Calculated properties

AuSbSe in C2/m was studied in DFT (PBEsol), where its volume equals 24.9 Å^3/atom.

SnS2 (tin(IV) sulfide) in Fd-3m (external pressure of 3 GPa) was studied in r2SCAN meta-GGA, where its electron band mass equals 0.38 m0.

Measurements on unstrained BaGa2Se4 (SrAl2Se4 type, Cccm) find a density of 4.78 g/cm³ (directly measured density). Within r2SCAN meta-GGA, BaGa2Se4 in Cccm (+2.25% biaxial strain in the (010) plane) is found to have an a of 6.443 Å, a b-axis length of 11.22 Å, a cell length c of 11.72 Å, a calculated density of 4.646 g cm⁻³, an average nearest-neighbor distance of 2.567 Å and a distance from barium to the closest atom in its first coordination shell of 3.415 Å.

Within BLYP, Cd3SSeTe in Imm2 is found to have a near-Fermi-level density of states (DOS, window half-width ≈ 0.2 eV) of 0.185 states/eV per atom.

Within HSE06 hybrid DFT, Co2TiSi2 in I4/mmm is found to have a lowest ω_opt(Γ) (< 0 if imaginary) of 171.5 1/cm.

VTi2S2Se4 in P3m1 was studied in rev-vdW-DF2, where its E_form equals -0.98 eV per atom.

Measurements on Fe2MnSi (L21, Fm-3m) find a saturation moment per atom of 0.44 μB (spontaneous magnetisation at 4.2 or 5 K). Within DFT (PBEsol), Fe2MnSi in P4/mmm (120-degree spiral spin configuration) is found to have a net magnetization of 0.00 μB per atom.

GaIn3Te4 in Pmmm was studied in revTPSS, where its near-Fermi-level density of states (DOS, window half-width ≈ 0.2 eV) equals 0.446 states/eV per atom.

Within r2SCAN meta-GGA, GaBSi4Sb2 in I-4 is found to have an E_form of 0.14 eV per atom.

Within r2SCAN+D3(BJ), C18H4Cl4N4S4 in P-1 is found to have a hole eff. mass (directional harmonic avg.) of 1.108 m0.

In experiments on PtPu (Cmcm), the saturation moment per atom is 0.11 μB (magnetisation). Within DFT (PBEsol), PtPu in Cmcm is found to have a net magnetization of 2.69 μB per atom.

ZrNi4Sb in F-43m (+2.4% biaxial strain in the (001) plane) was studied in HSE03, where its near-Fermi-level density of states (DOS, window half-width ≈ 0.2 eV) equals 0.159 states/eV per atom, its spin polarization around the Fermi energy equals -4.42 % and its maximum local spin moment equals 0.470 Bohr magnetons.

Na2KP in R3m was studied in HSE06 hybrid DFT, where its calculated band-gap energy equals 0.60 eV.

Within r2SCAN+SOC, La3MgN in Pmmm (biaxially strained by -3% in the (010) plane, cell otherwise fixed) is found to have a calculated band-gap energy of 0.00 eV.

Within HSE06 hybrid DFT, CuPtBa2Sb2 in P-6m2 is found to have a second-order elastic constant C33 of 75.91 GPa, a second-order elastic constant C44 of 25.79 GPa, a Voigt-Reuss-Hill Poisson ratio ν_VRH of 0.285, a polycrystalline longitudinal sound velocity of 3.534 km s⁻¹, a polycrystalline shear wave velocity of 1.939 km s⁻¹ and a θD from elastic constants of 207.9 K.

Within r2SCAN meta-GGA, Mo2Cu3Ni3 in P-6m2 (+3.6% shear strain between [0001] and [11-20]) is found to have a near-Fermi-level density of states (DOS, window half-width ≈ 0.2 eV) of 1.245 states/eV per atom, a strain energy Es of 3.530 meV per atom and a τ of 2.553 GPa.

AlCu5Co in I4mm was studied in r2SCAN meta-GGA, where its net magnetization equals 0.25 μB per atom.

PtHfTe4 in P2/m (in the TiPtTe4 lattice) was studied in PBEsol+SOC, where its near-Fermi-level density of states (DOS, window half-width ≈ 0.2 eV) equals 0.493 states/eV per atom.

Within r2SCAN meta-GGA, Al4Ru5Ti in P4/mmm (external pressure of 2.5 GPa) is found to have a near-Fermi-level density of states (DOS, window half-width ≈ 0.2 eV) of 0.704 states/eV per atom.

Within Hartree-Fock, In2B2Al3As7 in R3m (-3% biaxial strain in the (0001) plane) is found to have a calculated Eg^dir of 5.809 eV.

Within HSE06 hybrid DFT, SnIn in P-6m2 (remark: doubtful: it includes the strain energy of another functional's geometry) is found to have an E_form of 0.11 eV per atom.

SmAuGe in Cmc21 was studied in DFT (PBEsol), where its volume equals 21.9 Å^3/atom.

LaAu4In2 in I4/mmm was studied in DFT (PBEsol), where its E_form equals -0.52 eV per atom.

Within DFT (PBEsol), In2Hf5N3 in R-3m is found to have a volume of 15.3 Å^3/atom.

TiCu2Al in Fm-3m (-2.4% biaxial strain in the (111) plane) was studied in HSE06 hybrid DFT, where its calculated band-gap energy equals 0.00 eV.

Experiment gives unstrained SnO2 (tetragonal, P42/mnm) a band gap of 3.6 eV. Within WC, SnO2 (stannic oxide) in P42/mnm (in the TiO2 lattice) is found to have a calculated band-gap energy of 2.87 eV.

Cu2InYTe4 in P2/m was studied in PET-OMat-S (machine-learned potential), where its E_form equals -0.49 eV per atom.

In the lab, MnB (Pnma) shows a = 5.56, b = 2.977, c = 4.145 Å (diffraction, on the paper's own axes) and a density of 6.2 g/cm³ (288 K). FeB-type manganese monoboride in Pnma (90-degree spiral spin configuration) was studied in DFT (PBEsol), where its a equals 5.522 Å, its b-axis length equals 2.863 Å, its cell length c equals 4.040 Å, its calculated density equals 6.837 g cm⁻³ and its average nearest-neighbor distance equals 1.944 Å.

Ni7Re in Fm-3m was studied in SevenNet-0 (machine-learned potential), where its K0 equals 229 GPa.

Within PBEsol+SOC, UCo3 in R-3m (+4.5% biaxial strain in the (0001) plane) is found to have a near-Fermi-level density of states (DOS, window half-width ≈ 0.4 eV) of 1.941 states/eV per atom.

W2Nb2CN2 in C2 (Imm2-type ordering) was studied in HSE06 hybrid DFT, where its near-Fermi-level density of states (DOS, window half-width ≈ 0.4 eV) equals 0.276 states/eV per atom.

Within rVV10, C16H28N2O2Zn in C2 is found to have an E_form of -0.26 eV per atom.